PBEsol predicts that monoclinic PdNi3Si4 [Pm] (-0.75% biaxial strain in the (001) plane) has a cell parameter a of 5.209 Å, a cell parameter along the b axis of 3.326 Å, a unit-cell parameter c of 5.739 Å, a ρ_calc of 6.595 g/cm³, a nearest-neighbor distance averaged over all atoms of 2.294 Å and a distance from palladium to the closest atom in its first coordination shell of 2.354 Å.
r2SCAN predicts that triclinic K2Na2Mn3O6 [P-1] has a largest on-site spin moment of 3.550 μB.
r2SCAN predicts that tetragonal thorium digermanide [I41/amd] (-1.5% biaxial strain in the (001) plane) has a calculated electronic band gap of 0.0 eV.
PBEsol gives cubic Zr3CrN4 [Pm-3m] a heat of formation of -1.6 eV atom⁻¹.
r2SCAN predicts that rhombohedral Ni3In2VO8 [R-3m] has a largest on-site spin moment of 1.650 μB.
PBEsol predicts that orthorhombic In3GaP4 [Pmmm] (at 1.5 GPa) (remark: doubtful) has an electronic density of states near the Fermi level (within about 0.2 eV) of 0.365 states/eV per atom.
PBE predicts that hexagonal Sc2FeO3S [P-6m2] (spins ferromagnetic) has a magnetic moment of 0.5 Bohr magnetons per atom.
PBE gives rhombohedral NaTlO2 [R-3m] a cell volume per atom of 14 Å^3/atom.
MACE-MPA-0 (machine-learned potential) gives monoclinic cesium chromium tribromide [C2/m] (remark: without LO-TO splitting) a maximum zone-center phonon frequency (no LO-TO splitting) of 250 1/cm.
PET-OMat-S (machine-learned potential) predicts that rhombohedral yttrium oxide [R-3c] has a cell volume per atom of 15 Å^3/atom. Experiment gives Y2O3 (Ia-3) a volume of 14.81 Å³/atom (diffraction).
PBEsol predicts that monoclinic Mg3Zn5S4Se4 [Pm] (-0.75% uniaxial strain along [010]) has a hole effective mass (harmonic mean over directions) of 0.391 mₑ, an energy relative to the unstrained structure of 0.273 meV/atom and a σ_uniaxial (tensile > 0) of -0.528 GPa.
PBEsol gives B2 AuCd a ρ_calc of 14.01 g/cm³, a nearest-neighbor distance averaged over all atoms of 2.877 Å, a cell parameter a of 3.323 Å and a ⟨d⟩ from the Cd site to its 8 NNs of 2.877 Å. Experiment gives it a = 3.34 Å (CsCl type). Experiment gives AuCd (trigonal, P31m) a density of 14.02 g/cm³ (298 K, X-ray density, X-ray diffraction).
LDA gives trigonal WVN2 [P3m1] a DOS at EF of 0.367 states/eV per atom.
PBE gives hexagonal TiReS4 [P-6m2] (on the lattice of TiReSe4) an electronic density of states near the Fermi level (within about 0.2 eV) of 0.567 states/eV per atom and a largest on-site spin moment of 0.068 μB.
MACE-MPA-0 (machine-learned potential) gives ZrGeO4 [P21/c] a cell volume per atom of 11 Å^3/atom. Experimentally, ZrGeO4 (I41/a) has a volume of 10.41 Å³/atom (diffraction).
PBE gives cubic perovskite AlBiO3 [Pm-3m] (at 2.5 GPa) an average electron effective mass of 0.20 mₑ.
PBEsol gives hexagonal Zr3Al3C5 [P63/mmc] (+3% uniaxial strain along [0001]) an average Poisson strain of -0.494 %.
PBEsol gives tetragonal KFe2As2 [I4/mmm] a magnetic moment of 0.3 Bohr magnetons per atom.
PBEsol+U predicts that tetragonal LiLaVO4 [P4/nmm] (no spin) has an energy relative to the solution obtained from ferromagnetic initial spins of 482.8 meV per V atom.
PET-OMat-S (machine-learned potential) predicts that Nb2CIn MAX phase [P63/mmc] has a heat of formation of -0.4 eV atom⁻¹.
r2SCAN gives cubic LaZn [Pm-3m] a K0 of 49 GPa.
PBE gives tetragonal CdZnS2 [P-4m2] (+1% biaxial strain in the (110) plane) a frequency of the lowest Γ-point optical mode (negative values denote imaginary frequencies) of 68.62 1/cm.
PET-OMat-S (machine-learned potential) gives Y2Sc3AlN6 [P3m1] (+1.5% biaxial strain in the (0001) plane) a cell volume per atom of 12 Å^3/atom.
optB88-vdW predicts that tetragonal Sr2ZrRuO6 [P4/mbm] (+1% uniaxial strain along [110]) has a cell volume per atom of 13 Å^3/atom.
CHGNet 0.3.0 (machine-learned potential) predicts that monoclinic Ti2VCN2 [C2/m] has a cell volume per atom of 9 Å^3/atom.
PET-OMat-S+D3(BJ) (machine-learned potential) gives trigonal Mo2Se3Te [P-3m1] a modulus of rigidity (Hill average) of 32.62 GPa, a Young's modulus (Voigt–Reuss–Hill average) of 80.97 GPa, a highest phonon frequency at q = 0 for the cell used in the calculation of 343.1 1/cm, an E − E(P3m1 order, 6% unlike pairs) of 0.098 meV/atom and an isotropic Poisson ratio (VRH) of 0.241.
vdW-DF2 predicts that monoclinic Li4SiGeO6 [Cm] (+2.4% uniaxial strain along [001], other dimensions held) has a hole effective mass (harmonic mean over directions) of 3.211 mₑ, an energy relative to the unstrained structure of 2.505 meV/atom and a σ_uniaxial (tensile > 0) of 3.037 GPa.
PBE gives tetragonal ScBSe3 [I-4m2] (+3% biaxial strain in the (001) plane, other dimensions held) (remark: doubtful) an electronic density of states near the Fermi level (within about 0.2 eV) of 0.213 states/eV per atom.
PBE gives CuAlSiSe4 [I-4] (+3% biaxial strain in the (001) plane, other dimensions held) (remark: without LO-TO splitting) a maximum zone-center phonon frequency (no LO-TO splitting) of 377 1/cm.
LDA gives GaAlNP [Pmm2] (-2% biaxial strain in the (001) plane) (remark: doubtful) an electronic density of states near the Fermi level (within about 0.2 eV) of 0.076 states/eV per atom.
LDA predicts that cubic MnAu [Pm-3m] (+1% uniaxial strain along [001], other dimensions held) has a nearest-neighbor distance averaged over all atoms of 2.698 Å, a distance from gold to the closest atom in its first coordination shell of 2.698 Å and a longest Au bond length in the first coordination shell of 2.698 Å.
PBEsol predicts that GaAl2Sb3 [P3m1] (at 3 GPa) has a calculated Eg (direct) of 0.694 eV.